| Formula | Space group | System | Theory | Remark | Result | experimental value |
|---|---|---|---|---|---|---|
| scheelite ZrGeO4 | - | biaxial ε_∥ = -1.5%, (001) plane | HSE06 hybrid DFT | - | theoretical minimum direct band gap 6.233 eV; strain energy per atom 7.334 meV atom⁻¹; average in-plane stress (σ_xx + σ_yy)/2 (tensile > 0) -7.651 GPa | - |
| Au4Ag2ZnCd | I4/mmm | +2% uniaxial strain along [110] | PET-MAD-S 1.6 (machine-learned potential) | - | volume per atom 17.5 A^3/atom | - |
| Ta3PtB4 | Pmmm, #47 | - | r2SCAN meta-GGA | - | theoretical band-gap energy 0.00 eV | - |
| InGa4BP6 | P3m1, #156 | - | r2SCAN+D3(BJ) | - | average electron effective mass 0.21 mₑ | - |
| InGa3Al4Sb8 | R3m, #160 | - | HSE06 hybrid DFT | - | average electron effective mass 0.07 mₑ | - |
| Zr3S2Se4 | P3m1, #156 | - | sX-LDA | - | theoretical band-gap energy 0.77 eV | - |
| LiInF4 | Cmmm, #65 | - | DFT (PBEsol) | - | average electron effective mass 0.58 mₑ | - |
| alpha-Ti | P63/mmc | -2.4% uniaxial strain along [1-100] | MEAM (force field) | - | volume per atom 17.4 A^3/atom | unstrained Ti (P63/mmc): volume = 17.66 Å³/atom (diffraction) |
| Au3Li | P4/mmm, #123 | in the unit cell of Au3Zn | HSE06 hybrid DFT | - | mean density of states in a window of roughly ±0.2 eV centred on E_F 0.255 states/eV per atom | - |
| Ta | Im-3m, #229 | biaxial ε_∥ = -1%, (111) plane | PET-OMAD-S (machine-learned potential) | - | strain energy per atom 1.331 meV atom⁻¹; average in-plane stress (σ_xx + σ_yy)/2 (tensile > 0) -1.290 GPa | - |
| TiSnTe4 | I-4, #82 | - | DFT (PBEsol) | - | theoretical band-gap energy 0.00 eV | - |
| K2PbSTe | P21/m, #11 | +1.2% [100]/[010] shear strain | DFT (PBEsol) | - | minimum optical phonon frequency ω_min at the Γ point (imaginary modes negative) 35.32 1/cm; ⟨ε_∞⟩ 5.661; static refractive index n(0) averaged over directions 2.379 | - |
| CaYIr4 | F-43m | - | DFT (PBEsol) | - | free-carrier plasma energy averaged over all directions 3.409 eV; directionally averaged resistivity–mean free path product 12.90 10⁻¹⁶ Ω m²; ν_VRH 0.323; polycrystalline longitudinal sound velocity 4.676 km s⁻¹; transverse wave speed c_T in a polycrystalline solid 2.389 km s⁻¹; elastic Debye temperature θ_D 307.0 K | - |
| Nb4CN | P-3m1 | - | HSE06 hybrid DFT | - | theoretical band-gap energy 0.00 eV | - |
| RaMgPH | P3m1, #156 | - | r2SCAN meta-GGA | - | volume per atom 22.9 A^3/atom | - |
| ZnGa2Se2 | R-3m, #166 | - | HSE06 hybrid DFT | doubtful: it relaxed to a cell whose proportions differ from the given one's by over 8% | theoretical band-gap energy 1.25 eV | - |
| CdGaPSe | R3m, #160 | - | HISS | - | volume per atom 23.7 A^3/atom | - |
| Ba2Al3Si | P-6m2, #187 | - | r2SCAN+SOC | - | volume per atom 29.7 A^3/atom | - |
| MoNi | Pmma, #51 | - | DFT-LDA | - | mean density of states in a window of roughly ±0.2 eV centred on E_F 0.883 states/eV per atom; avg. Fermi velocity v_F 3.444 10⁵ m/s | - |
| HfZrNb2V4Ge4 | I4mm, #107 | - | r2SCAN meta-GGA | - | volume per atom 15.9 A^3/atom | - |
| AgCu5 | P4/mmm, #123 | pressure: 20 GPa | BEEF-vdW | - | minimum optical phonon frequency ω_min at the Γ point (imaginary modes negative) 93.47 1/cm | - |
| Sc2InAl2N5 | R-3m, #166 | - | SCAN | - | theoretical band-gap energy 1.27 eV | - |
| LiAgMoO4 | I-4, #82 | - | BEEF-vdW | without LO-TO splitting | highest optical phonon frequency at Γ 850 1/cm | - |
| YTaAs | I4/mmm, #139 | biaxial ε_∥ = +0.75%, (001) plane | r2SCAN meta-GGA | without LO-TO splitting | highest optical phonon frequency at Γ 216 1/cm | - |
| RbAlPH | P63mc, #186 | biaxial ε_∥ = +3%, (0001) plane | r2SCAN meta-GGA | - | volume per atom 22.7 A^3/atom | - |
| Rb3NaCuI5 | Imm2, #44 | - | DFT (PBEsol) | doubtful: the cell and its end members may not have kept one structure | alloy formation enthalpy from the Immm parent compounds Rb3Na2I5 and Rb3Cu2I5 23.66 meV atom⁻¹ | - |
| GdSc4 | I4/mmm | - | DFT (PBEsol) | not the ground state | elastic stiffness constant C13 42.36 GPa; elastic stiffness constant C33 64.00 GPa; elastic stiffness constant C44 33.94 GPa; largest atomic spin magnetic moment 7.149 Bohr magnetons; ν_VRH 0.296; polycrystalline longitudinal sound velocity 4.244 km s⁻¹ | - |
| MgLa2HfO6 | R3 | - | MACE-MPA-0 (machine-learned potential) | - | elastic stiffness constant C44 65.92 GPa; ν_VRH 0.245; polycrystalline longitudinal sound velocity 5.150 km s⁻¹; transverse wave speed c_T in a polycrystalline solid 2.994 km s⁻¹; elastic Debye temperature θ_D 416.2 K | - |
| Sn2WS5Se | P3m1, #156 | - | rVV10 | without LO-TO splitting | highest optical phonon frequency at Γ 345 1/cm | - |
| Ge7C | Amm2, #38 | - | PET-MAD-S 1.6 (machine-learned potential) | - | heat of formation 0.32 eV per atom | - |
| HfZr3Pd8 | Immm | - | PET-MAD-S 1.6 (machine-learned potential) | - | compression modulus 147 GPa | - |
| MgNbCu4 | F-43m | - | HSE06 hybrid DFT | doubtful: it includes the strain energy of another functional's geometry | heat of formation 0.15 eV per atom | - |